DFT results

| Compound | Symmetry | Case | Theory | Remark | Result | experimental value |
|---|---|---|---|---|---|---|
| Cu2InAlO4 | P-3m1 | (10-10) surface, 8.0 Å film | r2SCAN+D3(BJ)-ATM | - | CBM depth below vacuum 4.17 eV | - |
| In2AlGaO6 | Pm | - | r²SCAN | - | bulk modulus 202 GPa | - |
| anti-ReO3 Cu3N | - | neutral N vacancy, 32-atom cell | r²SCAN | - | average outward breathing displacement of the defect's nearest neighbours -0.114 angstrom; largest host-atom relaxation distance 0.114 angstrom | - |
| (110)-oriented Co1 Fe1 Mn1 Pt1 surface | P4mm | 6.1 Å film | r²SCAN | - | vacuum work function 4.75 eV | - |
| Ti2NbN3 | Immm | (010) surface, 8.6 Å film | LDA | - | N(E) within ~0.2 eV of E_F 0.527 states/eV per atom | - |
| MgZrRuIn | P4mm | (110) surface, 6.9 Å film | GGA-PBEsol | - | vacuum work function 4.24 eV | - |
| (100)-oriented ordered Sr0.5Ca0.5TiO3 surface | I-42m | 10.8 Å film | MACE-MPA-0+D3(BJ) (machine-learned potential) | - | surface energy per unit area 1.27 J m-2 | - |
| (010)-oriented O5 Ta2 surface | Cmmm | 13.0 Å film | GGA-PBEsol | - | ionization energy 5.65 eV | - |
| Au1 Li1 Sn2 | P-3m1 | - | AM05 | - | N(E) within ~0.4 eV of E_F 0.353 states/eV per atom | - |
| (10-10)-oriented As1 W1 surface | P6_3mc | 5.2 Å film | revPBE | doubtful: it includes the strain energy of another functional's geometry | surface energy per unit area 0.54 J m-2 | - |
| GeSi3O8 | Immm | Bi substituting for Ge, 1 in 4 | r²SCAN | - | max. atomic spin moment m_s 0.152 Bohr magnetons | - |
| Ge2 N4 Sn1 | P2_1/m | - | MACE-MPA-0+D3(BJ) (machine-learned potential) | - | formation energy from the elements -0.08 eV atom⁻¹ | - |
| rock-salt HfN | Fm-3m | (001) surface, 9.1 Å film | rev-vdW-DF2 | - | vacuum work function 2.83 eV | HfN (Fm-3m): work function 3.7 eV |
| Li9 Si4 | P6_3/mmc | - | PET-OMat-S (machine-learned potential) | - | atomic volume 14.9 A^3/atom | - |
| (110)-oriented Co1 Cu1 Ni2 surface | Pmm2 | 4.0 Å film | GGA-PBEsol | - | surface energy per unit area 2.11 J m-2 | - |
| (11-20)-oriented ordered Ga0.75Al0.25As surface | R3m | 10.0 Å film | LDA | - | CBM depth below vacuum 4.37 eV | - |
| FePtSi4 | R-3m | neutral Si interstitial, 24-atom cell, from the pure elements | GGA-PBEsol | - | formation enthalpy 2.24 eV | - |
| (110)-oriented In1 P1 surface | - | 16.6 Å film | GGA-PBE | doubtful: it includes the strain energy of another functional's geometry | surface energy per unit area 0.58 J m-2 | surface energy 0.86 J/m² ((110) face, fracture surface energy) |
| Co2GaAl | P4/mmm | (110) surface, 4.0 Å film | GGA-PBEsol | - | computed bandgap energy 0.00 eV | - |
| L12 Cu3Au | Pm-3m | - | WC | doubtful: it includes the strain energy of another functional's geometry | formation energy from the elements -0.02 eV atom⁻¹ | formation enthalpy -28.45 kJ/mol (quoted from Orr) |
| Fe1 P1 S3 | - | neutral P vacancy in a sheet, 30-atom cell | LDA | - | CBM depth below vacuum 4.90 eV | - |
| spinel Y2ZnS4 | - | - | GGA-PBEsol | - | G_VRH 29.78 GPa; aggregate Young's modulus Y (VRH) 78.63 GPa; elastic stiffness constant C11 105.5 GPa; elastic stiffness constant C12 56.51 GPa; elastic stiffness constant C44 33.92 GPa; Poisson's ratio (Hill) 0.320 | - |
| (010)-oriented Ir1 O4 Ti1 surface | Cmmm | 6.4 Å film | r²SCAN | - | N(E) within ~0.2 eV of E_F 0.633 states/eV per atom | - |
| (010)-oriented B1 S3 Tl1 surface | P2_1/c | 17.6 Å film | LDA | - | CBM depth below vacuum 3.27 eV | - |
| Ag1 Al1 Cu1 | P3m1 | neutral Ag antisite on the Cu site, 27-atom cell | GGA-PBEsol | - | average outward breathing displacement of the defect's nearest neighbours 0.045 angstrom; largest host-atom relaxation distance 0.053 angstrom | - |
| Mg1 O1 | - | film with its surfaces parallel to the (001) planes, about 8 Å thick | r2SCAN+rVV10 | - | ionization energy 5.48 eV | - |
| O2 Sn1 | P6_3mc | - | r2SCAN+D3(BJ) | - | computed bandgap energy 2.37 eV | O2 Sn1 (phase not stated): band gap 3.5 eV (approximate value, undoped n-type) |
| Si1 Te6 Ti2 | C2/m | - | PET-OMat-S (machine-learned potential) | without LO-TO splitting | highest optical phonon frequency at Γ 270 1/cm | - |
| Sn2SeS3 | P-3m1 | sheet, 3 layers | PBE0@PBE | - | computed direct band gap 2.649 eV | - |
| ordered Hf1.5Ti0.5CN | P4mm | - | PET-OMAD-S (machine-learned potential) | - | lowest ω_opt(Γ) (< 0 if imaginary) 102.6 1/cm | - |
| Ag1 In1 O8 W2 | P2/c | - | r²SCAN | - | average distance d_avg from In to the 6 nearest atoms 2.182 angstrom | - |
| (11-20)-oriented Mg1 N2 Zr1 surface | R-3m | 4.8 Å film | r2SCAN+rVV10 | doubtful: it includes the strain energy of another functional's geometry | surface energy per unit area 3.26 J m-2 | - |